First-principles data

α-germanium monotelluride by BLYP => volume 34.1 Å³ per atom [experiment: GeTe (Fm-3m): volume = 26.81 Å³/atom (diffraction)]
brownmillerite Sr2Co2O5 (Ima2) by optB86b-vdW => volume 12.9 Å³ per atom [experiment: volume = 13.36 Å³/atom (diffraction)]
NaV2O4 (C2/c) by PBE0 => volume 11.8 Å³ per atom [experiment: volume = 11.58 Å³/atom (293 K, diffraction)]
CdI2-type hafnium ditelluride by revTPSS => volume 29.8 Å³ per atom
Ba3Ho2P4S16 (Pbcn) by GGA-PBEsol => volume 24.0 Å³ per atom [experiment: volume = 24.58 Å³/atom (293 K, diffraction)]
Ba5Ta4O15 (P-3m1) by optB88-vdW => volume 14.5 Å³ per atom [experiment: volume = 14.23 Å³/atom (diffraction)]
high-temperature monoclinic Bi2MoO6 by r2SCAN0 => volume 15.1 Å³ per atom [experiment: Bi2MoO6 (Pca21): volume = 13.62 Å³/atom (diffraction)]
AlB2-type holmium diboride by PET-OMat (a learned potential that was trained on PBE), at its own relaxed structure and not DFT's => volume 11.9 Å³ per atom [experiment: volume = 11.85 Å³/atom (diffraction)]
hexagonal chromium monohydride (P63/mmc) by B3LYP => volume 9.0 Å³ per atom
PrH2 (Fm-3m) by HSE06+D3 => volume 13.6 Å³ per atom [experiment: volume = 13.99 Å³/atom (diffraction)]
fluorite-type AuGa2 by B3LYP => volume 21.0 Å³ per atom [experiment: volume = 18.57 Å³/atom (diffraction)]
Ba9SrTi10O30 (P4) by r2SCAN+D3 => volume 12.7 Å³ per atom
Pt2Al3 (P-3m1) by PET-OMATPES (a learned potential that was trained on r2SCAN), at its own relaxed structure and not DFT's => volume 15.9 Å³ per atom
rhombohedral B4C (R-3m) by PBE0 => volume 7.3 Å³ per atom
lithium zinc germanide (Li2ZnGe) (F-43m) by r2SCAN+D3 => volume 13.7 Å³ per atom [experiment: volume = 14.28 Å³/atom (diffraction)]
sodium cadmium tin sulfide (Na2CdSnS4) (C2) by HSE => volume 27.1 Å³ per atom